{"compound": "orthorhombic CdP2", "method": "r²SCAN", "unit cell dimension a [Å]": 9.935, "b-axis lattice constant [Å]": 5.432, "lattice parameter c [Å]": 5.201, "measured": "a = 9.9, b = 5.408, c = 5.171 Å (diffraction, on the paper's own axes)"}
{"compound": "MoWS4", "space_group": "Cm", "system": "Sc_Mo defect (site 1 of 2), 1/6 substitution", "method": "SCAN+rVV10", "remark": "doubtful", "net magnetic moment of the simulation cell (spin only) [Bohr magnetons]": 0.236, "maximum site-projected spin moment [Bohr magnetons]": 0.087}
{"compound": "K2Li2SnTe4", "system": "(110) film, about 9 Å thick (on the ordered crystal's own axes)", "method": "GGA-PBEsol", "valence band maximum below the vacuum level [eV]": 5.57}
{"compound": "ScPtGa", "space_group": "P-62m", "method": "r²SCAN", "E_form [eV atom⁻¹]": -1.16}